K2Be(SeO4)2·2H2O (space group P21/c), (110) surface, ending in OH (out of O3H3) over H (out of SeH), O (out of O2H), OH (out of O2H), Se (out of SeH), O2H2 (out of O3H3) and 2 O, from the bulk band edges by hybrid DFT (HSE06) -> ionization potential (IP) 8.5 eV
tetragonal PbTiO3 (space group P4mm), (100) surface, ending in half a plane of PbO over TiO2, from the bulk band edges by DFT (r2SCAN) -> ionization potential (IP) 5.2 eV [lab value: PbTiO3 (P4mm): ionisation energy 6.9 eV (valence band maximum relative to vacuum)]
(0 1 1)-oriented orthorhombic SnSe surface (space group No. 62), top layer Se, then Sn, from the bulk band edges by hybrid DFT (HSE06) -> ionization potential (IP) 5.0 eV [lab value: SnSe (orthorhombic (GeS-type, Pnma)): ionisation energy 4.92 eV ((100) face, XPS secondary cut-off)]
(01-12)-oriented rhombohedral NaSr3SbO6 surface (space group No. 167), top layer half a plane of NaSr, then O, from the bulk band edges by DFT (r2SCAN) -> ionization potential (IP) 3.2 eV
(1 0 0)-oriented monoclinic SrSnSiO5 surface (space group No. 15), top layer O, then O and SrSnSiO, from the bulk band edges by hybrid DFT (HSE06) -> ionization potential (IP) 7.7 eV
(0 0 1)-oriented tetragonal Al2GeTe surface (space group No. 122), top layer half a plane of Al, then GeTe, from the bulk band edges by hybrid DFT (HSE06) -> ionization potential (IP) 5.2 eV
(1 0 1)-oriented monoclinic Zn3Se2S surface (space group No. 9), top layer Zn3Se2S, then Zn3Se2S, from the bulk band edges by DFT (r2SCAN) -> ionization potential (IP) 6.0 eV
(2 2 1)-oriented cubic CsGeBr3 surface, top layer half a plane of GeBr2, then CsBr, from the bulk band edges by r2SCAN+rVV10 -> ionization potential (IP) 4.2 eV